First-principles data

| Formula | Space group | Case | Theory | Remark | Result | experiment |
|---|---|---|---|---|---|---|
| Bi2TiCrO8 | I-4 | - | GGA-PBE | doubtful | direction-averaged hole mass m_h (harmonic mean) 1.407 mₑ | - |
| KRbInAgCl6 | F-43m | - | mBJ | doubtful | direction-averaged hole mass m_h (harmonic mean) 0.974 mₑ | - |
| ordered NaTa0.5Nb0.5O3 | R-3 | - | GGA-PBE | doubtful | direction-averaged hole mass m_h (harmonic mean) 3.423 mₑ | - |
| ScGaN2 | P-4m2 | +1.5% uniaxial strain along [100] | GGA-PBEsol | - | direction-averaged hole mass m_h (harmonic mean) 1.287 mₑ; strain energy E_s 1.643 meV/atom; uniaxial tensile stress (negative in compression) 2.731 GPa | - |
| SrMg2PAs | P4mm | - | WC | - | direction-averaged hole mass m_h (harmonic mean) 0.598 mₑ | - |
| AuCuIn2O4 | C2/m | uniaxially strained by -2.4% along [100], zero transverse strain | GGA-PBEsol | doubtful | direction-averaged hole mass m_h (harmonic mean) 1.023 mₑ | - |
| Cs2LiGaCl6 | R-3m | on the lattice of Cs2LiScCl6 | GGA-PBEsol | - | direction-averaged hole mass m_h (harmonic mean) 1.702 mₑ | - |
| IrHf2TaO8 | Cmm2 | - | TPSS | - | direction-averaged hole mass m_h (harmonic mean) 1.745 mₑ | - |
| Cu2ScGaO4 | P-3m1 | - | GGA-PBE | doubtful | direction-averaged hole mass m_h (harmonic mean) 1.372 mₑ | - |
| Pb2TiSnO6 | Pmm2 | uniaxially strained by +0.5% along [100] | GGA-PBE | - | direction-averaged hole mass m_h (harmonic mean) 0.620 mₑ; strain energy E_s 0.135 meV/atom; uniaxial tensile stress (negative in compression) 0.542 GPa | - |
| ordered Sc0.5Al0.5N | R-3m | uniaxially strained by +3% along [11-20], zero transverse strain | r2SCAN meta-GGA | - | direction-averaged hole mass m_h (harmonic mean) 0.485 mₑ; strain energy E_s 13.00 meV/atom; uniaxial tensile stress (negative in compression) 13.50 GPa | - |
| BiAsSe2Te | - | sheet | PW91 | doubtful | direction-averaged hole mass m_h (harmonic mean) 0.763 mₑ | - |
| Hf4Sn2SiGeO16 | Pmmm | -1% uniaxial strain along [010] | GGA-PBE | - | direction-averaged hole mass m_h (harmonic mean) 1.739 mₑ; strain energy E_s 1.256 meV/atom; uniaxial tensile stress (negative in compression) -3.224 GPa | - |
| Pb2CuTeO6 | I4/m | - | PBE+U | - | direction-averaged hole mass m_h (harmonic mean) 0.718 mₑ; maximum site-projected spin moment 0.716 Bohr magnetons | - |
| SnTiS4 | P3m1 | - | GGA-PBE | - | direction-averaged hole mass m_h (harmonic mean) 0.236 mₑ | - |
| Bi2Te2S | - | 2D sheet, uniaxial ε = +3.6% along the shortest lattice translation | RPBE+D3 | - | direction-averaged hole mass m_h (harmonic mean) 0.263 mₑ; strain energy E_s 7.478 meV/atom; 2D uniaxial stress σ (positive in tension) 2.061 N/m | - |
| In2Ga3AsN4 | P1 | uniaxially strained by +0.8% along [001] | GGA-PBEsol | doubtful: the gap is so narrow that the bands may be inverted | direction-averaged hole mass m_h (harmonic mean) 0.085 mₑ | - |
| Al4SnO8 | C2/m | biaxial ε_∥ = -1.5%, (001) plane | GGA-PBEsol | - | direction-averaged hole mass m_h (harmonic mean) 3.192 mₑ; strain energy E_s 5.176 meV/atom; average in-plane stress (σ_xx + σ_yy)/2 (tensile > 0) -5.155 GPa | - |
| PbMgSSe | Pmm2 | - | TASK | doubtful | direction-averaged hole mass m_h (harmonic mean) 0.660 mₑ | - |
| 1T-SnSSe | - | - | DFT-LDA | - | direction-averaged hole mass m_h (harmonic mean) 0.605 mₑ | - |
| MgMnSeTe | Pmm2 | - | GGA-PBEsol | - | direction-averaged hole mass m_h (harmonic mean) 0.799 mₑ; maximum site-projected spin moment 4.063 Bohr magnetons | - |
| Ca2WMoO8 | C2 | -2.4% uniaxial strain along [010] | GGA-PBE | doubtful | direction-averaged hole mass m_h (harmonic mean) 3.528 mₑ | - |
| PbGeSeS3 | P1 | - | GGA-PBE | - | direction-averaged hole mass m_h (harmonic mean) 0.806 mₑ | - |
| strontium disilicide | Pnma | - | GGA-PBEsol | - | direction-averaged hole mass m_h (harmonic mean) 0.303 mₑ | SrSi2 (P4132): hole mass 0.171 m_e (single crystal, Shubnikov-de Haas) |